First-principles data

| crystal | symmetry | system | theory | remark | result | experimental value |
|---|---|---|---|---|---|---|
| chalcopyrite CuAlTe$_{2}$ | - | - | r2SCAN | - | theoretical smallest direct band-gap energy E$_{g}$,dir 1.65 eV | band gap = 2.06 eV (approximate) |
| Heusler Ni$_{2}$NbAl | - | - | PBEsol | - | lattice parameter along the a axis 5.927 Å | a = 5.976 Å (experimental value quoted from da Rocha et al.) |
| KZn4(BO3)3 | P2/c | on the r2SCAN structure | evGW0 | - | theoretical smallest direct band-gap energy E$_{g}$,dir 6.40 eV | - |
| Pd(IO3)2 | Pbca | - | r²SCAN0 | - | theoretical energy gap 4.09 eV | - |
| MgB4 | Pnma | - | AM05 | - | lattice parameter along the a axis 5.422 Å; b 4.378 Å; c lattice constant 7.431 Å | a = 5.464, b = 4.428, c = 7.472 Å (diffraction, on the paper's own axes) |
| A-La$_{2}$O$_{3}$ | - | - | revPBE+D3 | - | elastic stiffness c33 128 GPa; elastic stiffness c44 62.4 GPa; elastic stiffness c66 40.0 GPa | - |
| LiI | Fm-3m | - | BEEF-vdW | - | bulk elastic modulus 20 GPa | bulk modulus = 16.83 GPa (Murnaghan equation fit, piston displacement) |
| B2 ScRh | Pm-3m | - | r²SCAN+D3 | - | enthalpy of formation -1.09 eV atom⁻¹ | formation enthalpy = -189 kJ/mol |
| rhombohedral BiFeO$_{3}$ | R3c | - | r²SCAN+U | - | volume 12.5 Å³/atom | volume = 12.40 Å³/atom (10 K, diffraction) |
| RbOs$_{2}$O$_{6}$ β-pyrochlore | - | - | LAK | - | lattice parameter along the a axis 10.186 Å | a = 10.114 Å (beta-pyrochlore, 300 K, structural refinement) |
| grossite CaAl$_{4}$O$_{7}$ | - | - | LAK | - | lattice parameter along the a axis 12.862 Å; b 8.890 Å; c lattice constant 5.473 Å; beta 106.01 degrees | a = 12.894, b = 8.89, c = 5.449 Å (powder, X-ray diffraction, on the paper's own axes) |
| gamma′-Ni$_{3}$Al | - | - | PBEsol | - | lattice parameter along the a axis 3.521 Å | a = 3.56 Å (L12, no ternary addition) |
| monoclinic KYbW$_{2}$O$_{8}$ | - | - | revPBE | - | enthalpy of formation -2.25 eV atom⁻¹ | - |
| SrTa2O6 | Pnma | on the r2SCAN structure | evGW0 | - | theoretical energy gap 5.55 eV | band gap = 4.4 eV (powder, diffuse-reflection absorption spectroscopy) |
| Rh2Si | Pnma | - | PBE+D3 | - | site-resolved spin magnetic moment of Rh 0.00 Bohr magnetons | - |
| Ta | Im-3m | - | PBE+D3 | - | longitudinal velocity of sound 4.22 km/s; shear wave velocity 2.05 km/s; θ$_{Debye}$ 263 K | longitudinal speed of sound = 4240 m/s (293 K), transverse speed of sound = 2036 m/s (293 K), Debye temperature = 230 K (approximate value) |
| MnP-type IrSi | Pnma | - | AM05 | - | theoretical energy gap 0.00 eV | - |
| rock-salt LuN | - | - | LDA | - | enthalpy of formation -2.16 eV atom⁻¹ | formation enthalpy = -339 kJ/mol, or -1.76 eV/atom (rock salt) |
| hcp Mg | P6$_{3}$/mmc | - | LAK | - | elastic stiffness c33 76.4 GPa; elastic stiffness c44 25.1 GPa; elastic stiffness c66 23.3 GPa | C33 = 61.35 GPa (hcp, single crystal, 298 K, adiabatic), C44 = 16.4 GPa (experimental value quoted from the AIP Handbook), C66 = 16.9 GPa (hexagonal, single crystal, 298 K) |
| infinite-layer LaNiO$_{2}$ | - | - | LDA | in its own antiferromagnetic order | total magnetic moment per atom 0.00 μ_B/atom | - |
| TlTiO(PO4) | Pna21 | - | PBE | - | optical permittivity ε$_{opt}$ 4.43 | - |
| Li2MoO3(TeO3) | P21/c | - | revPBE+D3 | - | volume 12.0 Å³/atom | volume = 12.17 Å³/atom (293 K, diffraction) |
| monoclinic KClO$_{3}$ | P2$_{1}$/m | - | r2SCAN | - | lattice parameter along the a axis 4.654 Å; b 5.564 Å; c lattice constant 6.909 Å; beta 108.06 degrees | a = 4.657, b = 5.591, c = 7.099 Å (single crystal, single-crystal X-ray diffraction, on the paper's own axes) |
| tetragonal CsAuBr3 perovskite | - | - | r²SCAN+rVV10 | - | volume 33.2 Å³/atom | - |
| zinc-blende CuCl | F-43m | - | SCAN | - | bulk elastic modulus 55 GPa | bulk modulus = 39.3 GPa (sphalerite) |
| zinc-blende ZnS | F-43m | - | PBEsol | - | polycrystalline shear modulus G 34.7 GPa; Young's modulus (isotropic average) 90.8 GPa; ν$_{iso}$ 0.308; elastic stiffness c11 107 GPa; elastic stiffness c12 64.8 GPa; elastic stiffness c13 64.8 GPa | shear modulus = 32.3 GPa (sphalerite), Young's modulus = 74 GPa (polycrystal, CVD, treated at high temperature and pressure), Poisson's ratio = 0.31 (sphalerite), C11 = 104.6 GPa (cubic, 293 K), C12 = 65.3 GPa (cubic, 293 K) |
| monoclinic Ba$_{2}$B$_{6}$O$_{9}$(OH)$_{4}$ | P2$_{1}$ | - | r²SCAN+rVV10 | - | lattice parameter along the a axis 6.787 Å; b 8.690 Å; c lattice constant 8.405 Å; beta 100.58 degrees | - |
| Th3P4-type Zr$_{3}$N$_{4}$ | - | - | PBE | - | theoretical smallest direct band-gap energy E$_{g}$,dir 0.69 eV | band gap = 1.6 eV (cubic (c-Zr3N4)) |
| β-NaFeO2-type ZnGeN$_{2}$ | - | - | BLYP | - | enthalpy of formation -0.06 eV atom⁻¹ | - |
| β-MnS | F-43m | - | vdW-DF-cx | in its own antiferromagnetic order | total magnetic moment per atom 0.00 μ_B/atom | - |
| orthorhombic AgTe | Pnma | - | r²SCAN+D4 | - | volume 26.1 Å³/atom | volume = 25.74 Å³/atom (diffraction) |
| BaMgF4 | Cmc21 | - | LAK | - | elastic stiffness c33 103 GPa; elastic stiffness c44 27.9 GPa; elastic stiffness c66 33.3 GPa | - |